Computed values

We ran Stillinger-Weber (force field) on ZnHgTe$_{2}$ (R3m) (+2% biaxial strain parallel to (11$\bar{2}$0)) and found that its energy relative to the unstrained structure is 5.657 meV per atom and its half-trace of the in-plane stress tensor (compression negative) is 1.445 GPa.
We ran PBE+D3(BJ) on 4H-CdI2 (P63mc) (remark: without LO-TO splitting) and found that its maximum zone-center phonon frequency (no LO-TO splitting) is 145 cm-1.
When TiMg$_{2}$SiO$_{6}$ (R3) is calculated with DFT-r2SCAN, the E$_{f}$ is -3.12 eV atom⁻¹.
We ran DFT-PBE on Li$_{3}$NO$_{4}$ (Pnma) and found that its mass density is 2.256 g/cm3, its average nearest-neighbor distance ⟨d$_{NN}$⟩ is 1.581 Å, its unit-cell parameter a is 10.19 Å, its b is 6.033 Å, its c lattice constant is 4.734 Å and its ⟨d⟩ from the N site to its 4 NNs is 1.392 Å.
We ran DFT-PBE on Mn$_{3}$MgLi$_{2}$O$_{8}$ (R$\bar{3}$m) (-2.4% biaxial strain parallel to (0001)) and found that its total magnetic moment per atom is 0.64 μ_B/atom. As measured, Mn3MgLi2O8 (P4332) has a net moment of 0.643 μB/atom (roughly, at 1.8 K, by magnetisation measurements, on a polycrystal).
We ran HSE06@PBE on HfZr3O8 (Amm2) (+1.5% uniaxial strain along [010]) and found that its calculated direct gap E$_{g}$,dir is 6.157 eV.
When a nanosheet of ZrTe$_{2}$ is calculated with DFT (LDA), the work function Φ is 5.12 eV.
We ran HSE06@PBE on ZnO (uniaxial strain ε = -2% along [11$\bar{2}$0]) and found that its calculated direct gap E$_{g}$,dir is 2.407 eV. When unstrained ZnO (P63mc) is measured, the band gap is 3.4 eV.
When TlMo$_{3}$Te$_{3}$ (P6$_{3}$/m) ((10$\bar{1}$0) in-plane biaxial strain of -1.5%, no out-of-plane cell relaxation) is calculated with DFT-PBEsol, the average nearest-neighbor distance ⟨d$_{NN}$⟩ is 2.828 Å, the shortest Te–neighbor distance in the first coordination shell is 2.807 Å and the longest Te bond length in the first coordination shell is 2.832 Å.
We ran DFT-PBE on hexagonal diamond (C) and found that its m$_{e}$* is 0.38 mₑ. Experiment gives C (diamond, Fd-3m) an electron mass of 0.386 m_e (single crystal, conductivity, time-resolved cyclotron resonance).
When HfZrS4 (P2/m) (+4.5% shear strain between [010] and [100]) is calculated with GW (G₀W₀@PBE), the calculated direct gap E$_{g}$,dir is 1.719 eV.
When WNb2C3 (P-3m1) (at 10 GPa) is calculated with DFT-r2SCAN, the DOS within ~0.2 eV of E$_{F}$ is 0.384 states/eV per atom.
We ran DFT-PBE on Ti$_{2}$N$_{2}$O (Cmc2$_{1}$) and found that its mass density is 2.785 g/cm3, its average nearest-neighbor distance ⟨d$_{NN}$⟩ is 1.857 Å, its unit-cell parameter a is 10.08 Å, its b is 6.052 Å, its c lattice constant is 5.463 Å and its ⟨d⟩ from the Ti site to its 4 NNs is 1.894 Å.
When Ti$_{3}$Bi$_{4}$O$_{12}$ (C2/m) (under 8 GPa) is calculated with DFT-PBE, the longest O bond length in the first coordination shell is 2.801 Å and the ΔV/V$_{0}$ is -8.032 %.
We ran DFT-r2SCAN on CrW$_{2}$O$_{9}$ (P4/mmm) and found that its mass density is 5.855 g/cm3, its average nearest-neighbor distance ⟨d$_{NN}$⟩ is 1.872 Å, its unit-cell parameter a is 3.773 Å, its c lattice constant is 11.23 Å and its ⟨d⟩ from the Cr site to its 6 NNs is 1.866 Å.
We ran DFT-PBEsol on CrAgS$_{2}$ (C2/m) and found that its calculated E$_{g}$ is 0.33 eV.
When Sn$_{2}$Cu$_{3}$Ni$_{3}$ (R3m) (under 3 GPa) is calculated with DFT-r2SCAN, the DOS within ~0.2 eV of E$_{F}$ is 0.425 states/eV per atom.
When NbBiLi$_{2}$O$_{6}$ (P4/m) is calculated with SevenNet-l3i5 (machine-learned potential), the cell volume per atom is 12.6 Å³/atom.
We ran r2SCAN+rVV10 on MoSTe (R3m) and found that its incompressibility is 51 GPa.
We ran DFT-PBEsol on Ga$_{5}$BAs$_{6}$ (P3m1) ((10$\bar{1}$0) in-plane biaxial strain of +3%, no out-of-plane cell relaxation) and found that its average nearest-neighbor distance ⟨d$_{NN}$⟩ is 2.390 Å, its shortest B–neighbor distance in the first coordination shell is 2.096 Å and its longest B bond length in the first coordination shell is 2.096 Å.
When GaN is calculated with DFT-PBE, the E$_{f}$ is -0.46 eV atom⁻¹. When it is measured, the formation enthalpy is -37.7 kcal/mol, or -0.817 eV/atom (standard heat of formation extracted from N2 equilibrium pressure curve, equilibrium N2 pressure).
When La$_{2}$BeSb$_{2}$Te (P$\bar{6}$m2) is calculated with DFT-PBE (remark: doubtful), the static dielectric constant is 21.5.
We ran PET-MAD-S 1.6 (machine-learned potential) on K₆ZnTe₄ (P6₃mc) (-2% biaxial strain in the (0001) plane) and found that its cell volume per atom is 38.2 Å³/atom.
We ran DFT (LDA) on NiPtGeSi (Pmn2$_{1}$) (+0.8% biaxial strain parallel to (100)) and found that its cell volume per atom is 13.9 Å³/atom.